Crystal  Space group  Method  Remark  ω_max(Γ) [1/cm]  observed
cubic AgCr2Se4  Fd-3m  r²SCAN  without LO-TO splitting  263  -
rhombohedral MnTe6O13  R-3  r²SCAN+U  without LO-TO splitting  786  -
H-type La2Si2O7  P-1  r²SCAN  without LO-TO splitting  1031  -
rhombohedral Hf4C3  R-3m  r²SCAN  without LO-TO splitting  650  -
alpha-quartz silica  -  r²SCAN  without LO-TO splitting  1164  highest zone-centre phonon 1157 cm⁻¹ (1.5 K, infrared reflectivity fit)
olivine-type Mg2SiS4  Pnma  r²SCAN  without LO-TO splitting  565  -
tetragonal Ba2IrO4  I41/acd  r²SCAN  without LO-TO splitting  668  -
tetragonal BaAgPS4  I-4  r²SCAN+rVV10  has imaginary modes; without LO-TO splitting  535  -